Calculated properties

formula; symmetry; system; theory; volume [Å³ per atom]; observed
SrNi₂As₂; I4/mmm, #139; -; GGA-PBE; 18; -
BaTa₃O₆; R3m, #160; -; r²SCAN; 12; -
CaZnO₂; Cmmm, #65; -; GGA-PBE; 16; -
AlAg; Pm-3m, #221; -; GGA-PBEsol; 16; AlAg (R-3m): volume 17.18 Å³/atom (diffraction)
Na4Mn4PAs3; P4mm; -0.8% biaxial strain in the (100) plane; SevenNet-l3i5 (machine-learned potential); 18; -
Sc₇YN₈; C2/m, #12; -; PET-OMat-S (machine-learned potential); 12; -
CdMgSTe; R3m, #160; -; GGA-PBEsol; 28; -
SrAl₂TiO₆; P4/mmm, #123; -; rigid-ion Morse (force field); 10; -
K₂ZnC₂O₆; R-3m, #166; -; MACE-MPA-0 (machine-learned potential); 13; -
TaNb₂C₃; Immm, #71; -; GGA-PBE; 11; -
Sn₂GeSi₇; Cm, #8; +2% (010) biaxial strain; PET-OMat-S (machine-learned potential); 24; -
HfTiN₂; P4/mmm, #123; -; GGA-PBE; 11; -
B4N3P; C2/m; -; rVV10; 11; -
indium(III) iodide; P2₁/c, #14; -; r2SCAN+D3(BJ); 44; -
In₃ScO₆; R3, #146; -2.25% (0001) biaxial strain; MACE-MPA-0+D3(BJ) (machine-learned potential); 12; -
In5Bi3; I4/mcm; -1.5% uniaxial strain along [110]; GGA-PBE; 30; -
InGaS2; P4/mmm; -; LDA; 19; -
Ga₂Al₂SbAs₃; Amm2, #38; -; GFN1-xTB (tight binding); 24; -
TaNbC2; P-6m2; +1.6% biaxial strain in the (0001) plane; revPBE; 14; -
HfTiB4; P6/mmm; +2.4% uniaxial strain along [0001]; r²SCAN; 9; -
bismuth tantalate; I4₁/amd, #141; -; PET-OMAD-S+D3(BJ) (machine-learned potential); 15; BiTaO4 (Pnna): volume 13.72 Å³/atom (diffraction)
alarsite (aluminum arsenate); -; -; rSCAN; 14; volume 13.63 Å³/atom (293 K, diffraction)
CdZn₂O₃; Imm2, #44; +1.5% (100) biaxial strain; GGA-PBE; 14; -
CdAl2CSi; P3m1; at 3 GPa; r²SCAN; 17; -
Mg₂CdZnO₄; P4mm, #99; P4mm-ordered, unlike-pair fraction 29%; GGA-PBE; 11; -
WMoS₃Te; P3m1, #156; -; PET-OMAD-S+D3(BJ) (machine-learned potential); 18; -
Sb2Te3; R-3m; -; PBE+D3; 33; volume 31.24 Å³/atom (diffraction)
pyrite-type zinc diselenide; -; -; GGA-PBEsol; 20; -
TaNbSe₈; P422, #89; -1.5% (001) biaxial strain; PET-OMAD-S (machine-learned potential); 21; -
LuGaYN₃; Imm2, #44; -; PET-OMat-S (machine-learned potential); 13; -
ZnGaAlS₄; I-4, #82; -; PET-MAD-S 1.6+D3(BJ) (machine-learned potential); 21; -
AgZn₃SbO₆; R-3c, #167; -; MACE-MPA-0 (machine-learned potential); 13; -